Calculated properties

Crystal, Symmetry, Method, Remark, Computed bandgap energy [eV], expt.
In2TeS2, No. 36, DD-r²SCANH with spin-orbit coupling, -, 1.92, -
ordered HgTe0.75Se0.25, No. 31, DFT-HSE06, -, 0.00, -
potassium platinum carbide (K2PtC2), No. 164, DFT-HSE06, -, 1.64, -
cadmium beryllium telluride (CdBe4Te5), No. 119, evGW0, -, 3.01, -
Ti7YSi8O28, No. 5, DFT-HSE06, -, 2.92, -
Sc5SbSe4, No. 71, r²SCAN+rVV10, -, 0.00, -
Mg2CdWO6, R3, DFT-HSE06, -, 4.24, -
sulvanite-type copper tantalum sulfide, -, DFT-HSE06, -, 2.91, "band gap = 2.75 eV (powder, optical measurement)"
gadolinium indium molybdenum oxide (Gd7InMo12O48), No. 8, DFT-HSE06, -, 5.02, -
defect chalcopyrite mercury gallium telluride, -, DD-r²SCANH with spin-orbit coupling, -, 1.33, -
neptunium niobium oxide (NpNbO4), No. 15, DFT-HSE06, -, 1.74, -
Ga3Cu3Te4Se2, No. 5, DFT-HSE06, -, 1.25, -
AgZn3InS5, P1, r²SCAN+rVV10, -, 1.73, -
lutetium copper sulfide (LuCuS2), No. 156, DD-r²SCANH with spin-orbit coupling, -, 2.64, -
ordered Mg0.2Zn0.8O, No. 156, r²SCAN+rVV10, -, 1.41, "Mg0.2Zn0.8O (wurtzite, P63mc): band gap = 3.58 eV (film, 300 K, UV-Vis transmittance and reflectance)"
Y4TeS2, No. 166, DFT-r2SCAN, -, 0.00, -
scandium nickel arsenide (ScNi6As4), No. 187, DFT-r2SCAN, -, 0.00, -
NiAuBi2 intermetallic, No. 164, DFT-r2SCAN, -, 0.00, -
CdTe (cadmium(II) telluride), No. 181, DFT-HSE06, -, 0.92, CdTe (phase not stated): band gap = 1.5 eV (rounded value)
PrAuTe2, Pbcm, DFT-HSE06, 4f levels left out, 1.07, -
Al2MgSiN4, No. 7, GW (G₀W₀@r²SCAN), -, 6.17, -
Gd2RuCd intermetallic, No. 225, DFT-r2SCAN, -, 0.00, -
SnLi2TeO6, No. 34, HSE06+D3, -, 4.55, band gap = 4.0 eV
calcium zirconium oxide (Ca2Zr3O8), No. 12, DFT-HSE06, -, 5.39, -